Lattice constant a, by material and method

FeCoSn (P63/mmc): calculated: DFT-PBEsol 4.294 Å | lab: 4.173 Å (polycrystal, 295 K, powder X-ray diffraction); 4.189 Å (polycrystal, 295 K, powder X-ray diffraction)
beta-Ta (P42/mnm): calculated: DFT-PBE 10.24 Å; DFT-PBEsol 10.12 Å | lab: 10.194 Å (β)
NbF4 (I4/mmm): calculated: r2SCAN+rVV10 4.069 Å; r2SCAN+D3(BJ) 4.074 Å | lab: 4.082 Å (tetragonal); 4.081 Å (powder X-ray diffraction); 4.083 Å (SnF4 type)
ZrCuHg2 (F-43m): calculated: DFT-r2SCAN 6.693 Å | lab: 6.96 Å (diffraction)